Simulation summary

* Fe1 O6 V3 [R3]: GGA-PBEsol (remark: doubtful: it relaxed to a cell whose proportions differ from the given one's by over 8%) bulk modulus B 206 GPa
* Al1 As4 In3 [P3m1], biaxial ε∥ = +1.5%, (0001) plane: HSE06 hybrid DFT calculated energy gap 0.75 eV
* C3 Si5 [R3m]: r2SCAN meta-GGA mean atomic volume 12.4 A^3/atom
* Cu1 Hf2 Pd1 [Fm-3m]: HISS lowest q = 0 optical phonon frequency ν_opt (minus sign if imaginary) 38.21 cm^-1
* Hf1 Pt2 Ru2 Sb4 Ti3 [C2]: HSE06 hybrid DFT calculated energy gap 1.56 eV
* Mg2 Se1 Te1 [R-3m]: WC calculated energy gap 0.51 eV
* Ta3AlC2 MAX phase: N12 density of states N(E) averaged over approximately EF ± 0.4 eV 0.199 states/eV per atom
* WRh2Al3 [P4/mmm]: HSE06 hybrid DFT mean atomic volume 13.8 A^3/atom
* Zn4SSe2Te [P-4m2]: HSE06 hybrid DFT calculated minimum vertical band gap 2.161 eV
* wurtzite boron arsenide [P63mc]: GGA-PBEsol polarization-averaged long-wavelength refractive index 3.117, ne − no 0.101; vs measured: BAs (zincblende, F-43m): refractive index = 3.29 (298 K)
* Cl4 I2 Rb2 Se1 [I4/mmm]: BLYP mean atomic volume 38.9 A^3/atom
* Al2 Hg1 Sr1 Zn1 [Cmcm]: HSE06 hybrid DFT mean atomic volume 22.2 A^3/atom
* CuAu-ordered copper aluminum diselenide: vdW-DF-cx mean atomic volume 21.3 A^3/atom; vs measured: CuAlSe2 (I-42d): volume = 21.54 Å³/atom (diffraction)
* Be4 Cd1 Mg1 Te6 [P3m1]: MS0 calculated minimum vertical band gap 2.149 eV
* Mg1 Rh3 V2 [P4/mmm]: r2SCAN meta-GGA density of states N(E) averaged over approximately EF ± 0.2 eV 0.750 states/eV per atom, spin polarization around the Fermi energy 20.36 %, largest local spin magnetic moment μ_spin 1.024 μB, directionally averaged bare plasma frequency 4.838 eV, in-plane Drude plasma frequency 4.747 eV, unscreened plasma frequency along c 5.016 eV
* Au1 Br2 Cs3 [I4/mmm]: GGA-PBEsol E_form -1.31 eV/atom